Within PBEsol+D3, monoclinic RbSO2F in No. 11 (+2% biaxial strain in the (001) plane) is found to have a mean atomic volume of 18.3 Å³ per atom. In the lab, unstrained RbSO2F (P21/m) shows a volume of 19.46 Å³/atom (diffraction).

ZrReS3Te in P3m1 (+2.4% biaxial strain in the (0001) plane) was studied in DFT-PBE, where its near-Fermi-level density of states (DOS, window half-width ≈ 0.2 eV) equals 0.689 states/eV per atom.

Within DFT-r2SCAN, cubic Mn in No. 225 is found to have an incompressibility of 291 GPa. When Mn (α, I-43m) is measured, the bulk modulus is 120 GPa.

Within PW91, orthorhombic CaSO4 in No. 31 is found to have a calculated direct band gap of 5.955 eV.